DFT results

Bi2S3, 2D form by LAK => ionization energy 6.83 eV
triclinic SSe5 (P1), uniaxial [001] strain of +2% by r2SCAN+D3(BJ) => mean transverse strain -0.551 %
monoclinic Mo3O12W (Pm), (001) in-plane biaxial strain of +1.5% by HSE06@PBE => theoretical smallest direct gap 4.122 eV
LiCrO2 (C2/m) by DFT (PBEsol) => volume 8.5 Å³/atom; vs experiment: LiCrO2 (R-3m): volume = 8.76 Å³/atom (diffraction)
CdBiS2Br (C2/m) by PBE+D3(BJ) => theoretical smallest direct gap 1.769 eV
β-HGaO2 (Pmn21) by r2SCAN meta-GGA => theoretical smallest direct gap 4.054 eV; vs experiment: HGaO2 (α, Pnma): optical gap = 5.27 eV (direct allowed transition, sol-gel dip-coated film on quartz, UV-VIS absorption)
tetragonal BeMg3O4 (I-42m) by WC => volume 10.7 Å³/atom
SiGe7 (P-43m), -1% biaxial strain in the (110) plane by r2SCAN meta-GGA => volume 22.2 Å³/atom
cubic CLa3Sc (Pm-3m) by DFT (PBE) => theoretical band gap 0.00 eV
h-BN (P63/mmc), at 1.5 GPa by GFN1-xTB (tight binding) => mean electron mass 0.59 m_e
SrCaO2 (R-3m) by DFT (PBEsol) => mean electron mass 0.54 m_e
orthorhombic O8Ti3Zr (C222), (010) in-plane biaxial strain of +1.6% by r2SCAN meta-GGA => mean electron mass 0.70 m_e
orthorhombic Ag2NiPd (Pmmm) by DFT (PBE) => longest distance from Ag to its first shell of neighbours 2.888 Å
BiPb2TaO6 (Fm-3m) by mBJ => mean electron mass 0.43 m_e
alpha-Br3Ti by rev-vdW-DF2 => largest spin moment on one atom 0.854 μB
Zr3HfO8 (P-4m2) by HSE06@PBE => theoretical smallest direct gap 6.186 eV